First-principles data

## Ti2PtS6 (space group P-3m1)
HSE06+D3(BJ) results
V/N: 18 Å^3/atom

## SnSi7C2 (space group Cm)
PET-OMat-S (machine-learned potential) results
V/N: 17 Å^3/atom

## Sr3Ca3As4Sb2 (space group P-62m)
r²SCAN results
V/N: 31 Å^3/atom

## SmOBr (samarium oxybromide) (space group R-3m)
GGA-PBEsol results
V/N: 22 Å^3/atom
observed: SmOBr (P4/nmm): volume 20.50 Å³/atom (diffraction)

## AgAu3O4 (silver gold oxide) (space group P1)
SevenNet-0 (machine-learned potential) results
V/N: 17 Å^3/atom

## Ag3BiSe4 (silver bismuth selenide) (space group Pmm2)
GGA-PBEsol results
V/N: 27 Å^3/atom

## HfTi2B4 (hafnium titanium boride) (space group Immm)
r²SCAN results
V/N: 10 Å^3/atom

## Ba3NbFe2S9 (space group P-3m1), at 0.5 GPa
GGA-PBEsol results
V/N: 21 Å^3/atom

## V5RuGe2 (vanadium ruthenium germanide) (space group P-4m2), uniaxial [100] strain of -1.6%
HSE03 results
V/N: 13 Å^3/atom

## Ba2PbBr3I3 (space group P-62m)
PET-OMAD-S (machine-learned potential) results
V/N: 34 Å^3/atom

## Sn6GeSi5 (space group P3m1), -1.5% biaxial strain in the (11-20) plane
PET-MAD-S 1.6+D3(BJ) (machine-learned potential) results
V/N: 27 Å^3/atom

## In2Ga3As2Sb3 (space group R3m), under biaxial strain of -0.8% in the (0001) plane
GAM results
V/N: 31 Å^3/atom

## Ta2Sn2S7Se (space group P3m1), under an applied pressure of 1 GPa
HSE06+D3(BJ) results
V/N: 20 Å^3/atom

## C3H6N8O (space group P2_1/c), under an applied pressure of 2 GPa
r2SCAN+rVV10 results
V/N: 8 Å^3/atom
observed: C3H6N8O (P21/c) at ambient pressure: volume 9.62 Å³/atom (116 K, diffraction)

## Zn5In2S8 (zinc indium sulfide) (space group I-4m2), uniaxial [110] strain of +0.8%
HSE results
V/N: 22 Å^3/atom

## BaSr2CaMg4Co4Ge8 (space group I4/mmm)
HSE results
V/N: 20 Å^3/atom